{"formula": "ordered PbS₀.₅Se₀.₅", "sg": "#166", "case": "(112̄0) face, thickness t = 8.6 Å", "xc": "r2SCAN meta-GGA", "valence band maximum below the vacuum level [eV]": 4.9}
{"formula": "Na₃In", "sg": "#139", "case": "(1 0 0) face, thickness t = 9.7 Å", "xc": "DFT (PBEsol)", "work function φ [eV]": 2.8}
{"formula": "In₃Se₂S", "sg": "#8", "case": "free-standing 2D crystal, 1-layer", "xc": "rev-vdW-DF2", "remark": "doubtful", "electron affinity χ [eV]": 4.8}
{"formula": "calcite-type gallium borate", "case": "germanium substituting for boron (Ge_B), 1 of 8 replaced", "xc": "DFT (PBEsol)", "net spin magnetization integrated over the cell [μ_B]": 0.926, "maximum site-projected spin moment [μ_B]": 0.115}
{"formula": "ordered SnS₀.₅Se₀.₅", "sg": "#166", "case": "(112̄0) face, thickness t = 8.3 Å", "xc": "DFT (PBE)", "remark": "doubtful: it includes the strain energy of another functional's geometry", "surface energy γ [J/m2]": 0.1}
{"formula": "ordered Hf₀.₅Ti₀.₅C", "sg": "#166", "case": "neutral missing hafnium atom (v_Hf), vs. pure elements, 28 atoms/cell", "xc": "SevenNet-l3i5 (machine-learned potential)", "defect formation energy [eV]": 7.5}
{"formula": "TiSn₄S₁₀", "case": "chlorine substituting for sulfur (Cl_S) (site 1 of 5) in a sheet, 5% Cl substitution", "xc": "DFT (PBEsol)", "work function φ [eV]": 5.6}
{"formula": "chalcopyrite AgGaSe2", "sg": "I-42d", "xc": "DFT (PBE)", "volume [Å³ per atom]": 26, "observed": "volume 24.42 Å³/atom (diffraction)"}